Crystal	Symmetry	Case	Method	Volume per atom [Å³ per atom]	measured
B2 TiOs	Pm-3m, No. 221	-	TPSS	14.6	volume 14.61 Å³/atom (diffraction)
ordered Ta$_{0.5}$Nb$_{0.5}$B	P-6m2, No. 187	-	PBEsol	14.4	-
lithium borocarbide	P6$_{3}$/mmc, No. 194	+1% uniaxial strain along [1-100]	PBE	7.7	-
wurtzite boron nitride	-	-	RPBE	6.0	BN (F-43m): volume 5.91 Å³/atom (diffraction)